First-principles data

Formula	Symmetry	experiment	Functional	Volume per atom [A^3/atom]
In2GaBi	P4/mmm	-	r²SCAN+rVV10	25.7
YMgSn	P-62m	-	r²SCAN	25.5
Sr2CrHfO6	I4/m	-	r²SCAN+U	12.4
V3Fe2N	P4132	-	r²SCAN	11.2
PuCm2O6	P-3m1	-	r²SCAN+U	13.2
Ca3Hf2TaN6	C2/m	-	r²SCAN	12.6
C12H22IPSi	P21	-	r²SCAN+rVV10	10.2
Sr2Pd4CuSb3	P-4m2	-	r²SCAN	22.1
AlHS	Pnnm	-	r²SCAN+rVV10	17.0
CsHfHTe2	P21/m	-	r²SCAN+rVV10	31.5
Rb3K3CdBr8	R-3m	-	r²SCAN+rVV10	38.5
AgZnGaAl2	P21/m	-	r²SCAN	16.9
Ca2NiPd3Ge4	P-4m2	-	r²SCAN	18.2
C30H34	P-1	volume = 9.24 Å³/atom (296 K, diffraction)	r²SCAN+rVV10	8.5
Ti2NiPd	Pm	-	r²SCAN	14.5
YPd15Sb4	P4/mmm	-	r²SCAN	16.4
MoRuZn	I4mm	-	r²SCAN	14.2
RbPtGe2	Cmcm	-	r²SCAN	24.9
NaFeNbS3	P21/m	-	r²SCAN	18.6
ScTi2TaC4	I4/mmm	-	r²SCAN	10.9
YFeSbO6	P312	-	r²SCAN+U	12.4
ThPa2Fe	Cmcm	-	r²SCAN	23.1
Co2ZnSi	P4/mmm	-	r²SCAN	10.9
K2NaInBr4	P2/m	-	r²SCAN+rVV10	33.0